DFT results

Crystal; Symmetry; System; Method; Remark; Result; measured
rhombohedral CuIn; R-3m, no. 166; -; r²SCAN; -; "density of electronic states g(E) within roughly 0.2 eV on either side of the Fermi level 0.347 states/eV per atom; ⟨vF⟩ 12.53 10⁵ m/s"; -
PtBi4; P4/nbm; +5.4% shear strain between [110] and [001]; r²SCAN; doubtful; N(EF) 0.438 states/eV per atom; -
orthorhombic TiSi2O6; C222, no. 21; -; PBE; -; harmonic mean of the directional hole effective masses 2.061 m₀; -
orthorhombic iron carbide (Fe3C); Pnma, no. 62; (001)-plane biaxial strain: -2.4%; PET-OMat-S (machine-learned potential); -; atomic volume 9.1 Å3/atom; unstrained Fe3C (Pnma): volume 9.66 Å³/atom (60 K, diffraction)
monoclinic WHf5Cr2N8; Cm, no. 8; -; HSE06; not the ground state; calculated bandgap energy 0.00 eV; -
orthorhombic cadmium antimonide (CdSb); Pbca, no. 61; (001)-plane biaxial strain: +1.5%; PBE; -; "largest Sb–ligand distance in the first coordination shell 3.229 Å; lattice strain Δd/d0 of the (001) planes -1.220 %"; -
orthorhombic Fe5NiSnGe; Amm2, no. 38; -; PBE; -; atomic volume 12.9 Å3/atom; -
Cd2ZnS3; I-4m2; +1.5% biaxial strain in the (001) plane; PBE; -; "elastic strain energy 1.751 meV per atom; mean biaxial stress (tension positive) 0.842 GPa"; -
tetragonal Ba2BiNbO6; P4/mmm, no. 123; -; SevenNet-0 (machine-learned potential); -; compression modulus 109 GPa; -
orthorhombic Rb2PtS2; Immm, no. 71; (001)-plane biaxial strain: -3%; optB88-vdW; -; calculated bandgap energy 1.20 eV; -
rhombohedral LaBiAl2O6; R32, no. 155; (0001)-plane biaxial strain: -1%; r²SCAN; -; atomic volume 10.7 Å3/atom; -
hexagonal KSr2AsI2; P-6m2, no. 187; -; PBEsol; -; effective mass of electrons 0.22 m₀; -
monoclinic copper diphosphide (CuP2); P21/c, no. 14; uniaxially strained by +0.8% along [010]; PBEsol; -; calculated direct band gap 0.781 eV; -
tetragonal GeSi5N8; I-4, no. 82; +1.6% biaxial strain in (001), no Poisson relaxation; HSE06@PBE; -; calculated bandgap energy 4.79 eV; -
14H-silicon carbide; -; uniaxially strained by -0.8% along [1-100]; PBEsol; -; "harmonic mean of the directional hole effective masses 0.751 m₀; elastic strain energy 0.975 meV per atom; uniaxial stress σ (positive in tension) -3.732 GPa"; unstrained SiC (6H, P63mc): hole mass 1 m_e (single overall value)
monoclinic AuIn3; C2/m, no. 12; -; PET-OMat-S (machine-learned potential); doubtful; atomic volume 25.7 Å3/atom; -